We ran rVV10 on Ta2NbS6 (Cm) and found that its cell volume per atom is 20.0 Å³/atom.

When SnSiS4 (I-4) is calculated with PET-OMAD-S (machine-learned potential), the cell volume per atom is 24.8 Å³/atom.

We ran HSE on Ti2Co (I4/mcm) and found that its cell volume per atom is 14.6 Å³/atom. When Ti2Co (Fd-3m) is measured, the volume is 12.70 Å³/atom (diffraction).

We ran HSE12s on Sc2ZrN3 (Immm) (-1% uniaxial deformation along [010]) and found that its cell volume per atom is 11.3 Å³/atom.

When Mg2ScZrAu2Ag2 (P-4m2) is calculated with r²SCAN, the cell volume per atom is 18.7 Å³/atom.

When Sn (Pbam) is calculated with r²SCAN, the cell volume per atom is 36.8 Å³/atom. As measured, Sn (I41/amd) has a volume of 27.05 Å³/atom (diffraction).

We ran GGA-PBEsol on h-MgO (P63/mmc) (-0.75% biaxial strain in the (11-20) plane) and found that its cell volume per atom is 11.0 Å³/atom. Measurements on unstrained MgO (Fm-3m) find a volume of 9.35 Å³/atom (300 K, diffraction).

We ran optB86b-vdW on ScHfGe4 (Pm) and found that its cell volume per atom is 18.2 Å³/atom.

We ran PET-OMat-S+D3(BJ) (machine-learned potential) on Ga4AlAs4N (P1) and found that its cell volume per atom is 19.8 Å³/atom.

We ran PET-OMat-S (machine-learned potential) on KAuTe2 (P4/mbm) and found that its cell volume per atom is 35.1 Å³/atom.

When ScInCO (R-3m) is calculated with SevenNet-0 (machine-learned potential), the cell volume per atom is 14.2 Å³/atom.

We ran r²SCAN on Nb2Co (I4/mcm) and found that its cell volume per atom is 15.4 Å³/atom.

When ZrTe2 (P21/m) is calculated with HSEsol, the cell volume per atom is 28.1 Å³/atom.

When MgCdS2 (P-4m2) ((001) plane strained biaxially by -1.2%) is calculated with PET-OMat-S+D3(BJ) (machine-learned potential), the cell volume per atom is 23.5 Å³/atom.

When K3AgBr3I (Cm) is calculated with GGA-PBEsol, the cell volume per atom is 35.0 Å³/atom.

We ran SevenNet-0 (machine-learned potential) on Ca2AuCuP2 (P-6m2) and found that its cell volume per atom is 19.9 Å³/atom.

We ran LDA on ScAu3Al2 (P4/mmm) and found that its cell volume per atom is 16.5 Å³/atom.

We ran PET-OMAD-S (machine-learned potential) on Sc3RuPt2 (C2/m) and found that its cell volume per atom is 16.7 Å³/atom.

When Li2BeSiTe4 (I-4) (at 2 GPa) is calculated with HSE, the cell volume per atom is 25.8 Å³/atom.

We ran AM05 on La2PdZn2 (C2/m) and found that its cell volume per atom is 21.8 Å³/atom.

We ran r²SCAN on ZnTlAlSe3Te (P1) ((001) plane strained biaxially by -0.5%) and found that its cell volume per atom is 27.8 Å³/atom.

We ran r²SCAN on Be2Sn2P3As (C2) and found that its cell volume per atom is 20.4 Å³/atom.

We ran PET-MAD-S 1.6 (machine-learned potential) on GaNbO4 (P2/c) and found that its cell volume per atom is 10.6 Å³/atom. Experiment gives GaNbO4 (C2) a volume of 12.59 Å³/atom (diffraction).

When Sc2Pd4ZnGa (P4/mmm) is calculated with r²SCAN, the cell volume per atom is 15.8 Å³/atom.

We ran SevenNet-l3i5 (machine-learned potential) on LaLuCN2O2 (P3m1) and found that its cell volume per atom is 15.0 Å³/atom.

We ran TM on B2 VRu (Pm-3m) (+3% biaxial strain in the (110) plane) and found that its cell volume per atom is 13.7 Å³/atom. When unstrained VRu (Pm-3m) is measured, the volume is 13.37 Å³/atom (diffraction).

When ZrTiN2 (P-3m1) is calculated with r²SCAN, the cell volume per atom is 10.8 Å³/atom.

We ran rev-vdW-DF2 on NbS2F2 (P-1) (at 1 GPa) and found that its cell volume per atom is 16.3 Å³/atom.

We ran LDA on Cd4SeTe3 (Cmmm) and found that its cell volume per atom is 24.8 Å³/atom.

We ran CHGNet 0.3.0 (machine-learned potential) on SrCu2O2 (I41/amd) (-1.6% uniaxial deformation along [110]) and found that its cell volume per atom is 14.9 Å³/atom.

When BiSbS2Te (Cm) is calculated with PET-OMAD-S+D3(BJ) (machine-learned potential), the cell volume per atom is 25.4 Å³/atom.

We ran SOGGA11 on Mg3CdCu2 (P4/mmm) and found that its cell volume per atom is 18.5 Å³/atom.